1. Nb2VRu (space group P4/mmm): DFT (PBE) average volume per atom 15.8 A^3/atom
2. BaSeO3 (space group No. 221): r2SCAN+rVV10 average volume per atom 13.6 A^3/atom
3. CaSb2 (space group No. 11): r2SCAN+rVV10 average volume per atom 28.7 A^3/atom
4. GaTeI (space group No. 62): r2SCAN+D4 average volume per atom 35.4 A^3/atom
5. Ba4TlGa (space group No. 123): r2SCAN meta-GGA average volume per atom 46.1 A^3/atom
6. Li2BiInS4 (space group No. 15): r2SCAN meta-GGA average volume per atom 20.3 A^3/atom
7. Ti2O3(CNO)2 (space group No. 12): r2SCAN+rVV10 average volume per atom 13.2 A^3/atom
8. Mo2N (space group No. 194): r2SCAN meta-GGA average volume per atom 12.0 A^3/atom [measured: Mo2N (I41/amd): volume 11.76 Å³/atom (diffraction)]
9. GdMn2B6 (space group No. 71): r2SCAN meta-GGA average volume per atom 9.2 A^3/atom
10. NaInCl2 (space group No. 166): r2SCAN+rVV10 average volume per atom 26.0 A^3/atom
11. Sc4Se4S (space group No. 12): r2SCAN meta-GGA average volume per atom 21.6 A^3/atom
12. TlCuSe (space group No. 129): r2SCAN meta-GGA average volume per atom 23.2 A^3/atom